Simulation summary

| Compound | Symmetry | Case | Theory | Remark | Calculated E_gap [eV] | measured |
|---|---|---|---|---|---|---|
| NiClI | - | two-dimensional structure, +2.4% biaxial strain in its plane | LDA+U | doubtful | 1.12 | - |
| InS (indium(II) sulfide) | - | two-dimensional structure, +3% uniaxial strain along a shortest lattice vector | HSE06@PBE | - | 2.54 | - |
| InSb (indium(III) antimonide) | - | - | B3LYP | - | 0.27 | band gap = 0.17 eV (sphalerite, 300 K, direct) |
| SnGeSb4Te8 | - | two-dimensional structure | DFT-HSE06 | doubtful: the k-points may have missed a band edge, or a crossing of bands | 0.35 | - |
| tetragonal PtCu2 | I4/mmm, #139 | - | DFT (LDA) | - | 0.00 | - |
| Al4PAs2Sb | Pmm2 | +1% biaxial strain in the (001) plane | HSE06@PBE | - | 1.37 | - |
| InN (indium(III) nitride) | - | +2.4% uniaxial strain along [0001], other dimensions held | DFT-PBEsol | - | 0.00 | unstrained InN (P63mc): band gap = 0.7 eV (300 K, direct) |
| tetragonal Ba2ZrTiO6 | P4/mmm, #123 | +4.5% uniaxial strain along [001] | DFT-HSE06 | - | 3.41 | unstrained Ba2ZrTiO6 (alloy, Pm-3m): band gap = 3.3 eV (diffuse reflectance) |
| rhombohedral In3AlN4 | R3m, #160 | - | DFT-HSE06 | - | 1.11 | - |
| hexagonal BiVC2 | P63mc, #186 | - | r²SCAN+rVV10 | - | 0.25 | - |
| Cd3ZnSe4 | Cm | -1% biaxial strain in the (010) plane | HSE06@PBE | - | 1.59 | - |
| HfZrSi2O8 | C222 | - | DFT-PBEsol | - | 3.70 | - |
| tetragonal Ag2CuIn | P4/mmm, #123 | at 16 GPa | DFT-PBE | - | 0.00 | - |
| cubic Ba7CaZr8O24 | Pm-3m, #221 | - | HSE06@PBE | - | 5.01 | - |
| rhombohedral Al5Sb3Bi2 | R3m, #160 | - | DFT-PBE | - | 0.33 | - |
| K2MnF4 | I4/mmm | -1.5% uniaxial strain along [110] | DFT-PBEsol | - | 2.01 | - |
| Ga6PNAs3Sb | Cm | +1% biaxial strain in the (010) plane | DFT-PBEsol | - | 0.00 | - |
| trigonal In6As5N | P31m, #157 | +2.4% biaxial strain in the (0001) plane | DFT-r2SCAN | - | 0.00 | - |
| trigonal Ga3Al5As8 | P3m1, #156 | - | PBE0@PBE | - | 2.32 | - |
| orthorhombic MnFe2Ni9 | Cmmm, #65 | +1.5% biaxial strain in the (100) plane | LAK | - | 0.00 | - |
| rhombohedral Al7P2As5 | R3m, #160 | -0.5% biaxial strain in the (0001) plane | DFT (LDA) | - | 1.41 | - |
| orthorhombic LiNb2O5 | Pnma, #62 | - | HSEsol | doubtful: a missing or small moment may come from starting with too little spin, or none | 0.00 | - |
| monoclinic GeSi2N4 | Pm, #6 | -1% uniaxial strain along [010] | HSE06+D3(BJ) | - | 5.48 | - |
| tetragonal Pb3STe2 | I4/mmm, #139 | +2.4% uniaxial strain along [001] | HSE06@PBE | - | 0.37 | - |
| ScN | P63/mmc | -1.5% biaxial strain in the (0001) plane | DFT-PBE | - | 0.43 | unstrained ScN (Fm-3m): band gap = 0.9 eV |
| GaAlAs2 | P3m1 | - | HSE06@PBE | - | 1.46 | - |
| monoclinic ZnGeO2 | Cm, #8 | - | HSE06@PBE | - | 2.93 | - |
| monoclinic InGa3O6 | Cm, #8 | - | rSCAN | - | 2.25 | In0.5Ga1.5O3 (alloy, monoclinic beta-Ga2O3 type (dominant), C2/m): band gap = 4.55 eV (film) |
| Nb2ZrTiO8 | P-42m | - | DFT-PBE | - | 0.00 | - |
| monoclinic TaNb2VO10 | Pm, #6 | -1.2% uniaxial strain along [010] | DFT-HSE06 | - | 2.88 | - |
| Mg2Zn2S3Se | P3m1 | +0.8% biaxial strain in the (10-10) plane | revPBE+SOC | - | 2.00 | - |
| monoclinic Ti2MoRu | P2/m, #10 | on the lattice of Ti2MoFe | DFT-PBEsol | - | 0.00 | - |